Simulation summary

When AlPO4 [No. 82] is calculated with DFT-r2SCAN, the E_f is -2.85 eV atom⁻¹. Experimentally, AlPO4 (phase not stated) has a formation enthalpy of -1733.8 kJ/mol (single crystal, 298 K).
When K2TcCl6 [No. 225] is calculated with r2SCAN+rVV10, the crystal density is 2.82 g/cm³, the energy above the convex hull of competing phases is -118 meV per atom and the cohesive energy of the solid is 3.53 eV atom⁻¹.
When RbPaSe3 [No. 221] is calculated with DFT-HSE06, the theoretical energy gap is 1.60 eV.
We ran DFT-HSE06 on BaLaAlTiO6 [No. 216] and found that its theoretical energy gap is 4.43 eV.
When Cs3Bi2Cl6F3 [No. 164] is calculated with r2SCAN+rVV10, the average volume per atom is 28.2 Å^3/atom.
We ran r2SCAN+rVV10 on CrVO4-type InPO4 and found that its average volume per atom is 12.0 Å^3/atom. As measured, it has a volume of 11.75 Å³/atom (diffraction).
We ran optB86b-vdW on HgP2 [P63mc] and found that its crystal density is 6.32 g/cm³.
We ran r2SCAN+U on Na3Fe2PdO6 [No. 12] and found that its crystal density is 4.87 g/cm³ and its energy above the convex hull of competing phases is 36 meV per atom.
We ran PBEsol+DMFT at 600 K with a fixed double counting on Ti4O5 [I4/m] (double counting: fixed, kelvin: 600) and found that its percentage of magnetic-ion-derived states at the poorer edge of the DMFT gap Eg, reported as 0 if Eg is zero or set by a wide band is 0.0 %.
We ran DFT-r2SCAN on MgZnTi2O6 [No. 2] and found that its net magnetic moment μ is 0.00 μ_B/atom.
When Li4Ni3FeO8 [No. 12] is calculated with DFT-r2SCAN, the crystal density is 4.73 g/cm³, the energy above the convex hull of competing phases is 21 meV per atom, the cohesive energy of the solid is 4.60 eV atom⁻¹ and the N(EF) is 0.06 per eV per atom.
When PmTeCl [No. 129] is calculated with r2SCAN+rVV10, the average volume per atom is 26.6 Å^3/atom.
When Bi2CoMnO6 [P21/c] is calculated with DFT-r2SCAN, the maximum atomic magnetic moment μ_max is 2.63 Bohr magnetons, the magnetization is 0.60 T and the ferromagnetic stabilization energy relative to the lowest competing magnetic order is 3 meV per magnetic atom.
We ran r2SCAN+rVV10 on 3R-Lu2CCl2 and found that its crystal density is 7.18 g/cm³, its energy above the convex hull of competing phases is -51 meV per atom and its cohesive energy of the solid is 5.78 eV atom⁻¹.
We ran DFT-r2SCAN on TiNi2ZnSb2 [R3m] and found that its crystal density is 7.66 g/cm³, its energy above the convex hull of competing phases is 10 meV per atom, its cohesive energy of the solid is 3.89 eV atom⁻¹ and its N(EF) is 0.15 per eV per atom.
When YMn3Co2 [No. 65] is calculated with DFT-r2SCAN, the crystal density is 6.65 g/cm³, the cohesive energy of the solid is 3.93 eV atom⁻¹ and the N(EF) is 0.545 per eV per atom.
When zircon-type TaBO4 is calculated with PBE0, the average volume per atom is 8.8 Å^3/atom. In experiments on TaBO4 (I41/amd), the volume is 8.82 Å³/atom (diffraction).
When NaAgO2 [No. 63] is calculated with r2SCAN+rVV10, the average volume per atom is 13.9 Å^3/atom.
We ran r2SCAN+U on FeWF6 [No. 2] and found that its crystal density is 5.29 g/cm³ and its energy above the convex hull of competing phases is -53 meV per atom.
We ran PET-OMATPES, in a cluster expansion on structures that the potential relaxed and DFT didn't on Gd3Pd6Si4 [No. 65] (pair: Pd Si) (remark: or higher) and found that its temperature of complete disorder from a cluster expansion fitted to a machine-learned potential is 4000 K.
When NbRhIr [No. 62] is calculated with DFT-r2SCAN, the crystal density is 14.18 g/cm³, the energy above the convex hull of competing phases is 33 meV per atom, the cohesive energy of the solid is 6.91 eV atom⁻¹ and the N(EF) is 0.62 per eV per atom.
When AgNbS2 [No. 194] is calculated with DFT-PBE, the crystal density is 5.70 g/cm³, the energy above the convex hull of competing phases is -20 meV per atom, the cohesive energy of the solid is 4.73 eV atom⁻¹ and the N(EF) is 0.14 per eV per atom.
We ran r2SCAN+U on LiAc2FeO6 [No. 225] and found that its crystal density is 8.58 g/cm³ and its energy above the convex hull of competing phases is -65 meV per atom.
We ran DFT-r2SCAN on Na2MoO4 [I-42d] and found that its average volume per atom is 16.7 Å^3/atom. Measurements on Na2MoO4 (Fd-3m) find a volume of 13.50 Å³/atom (298 K, diffraction).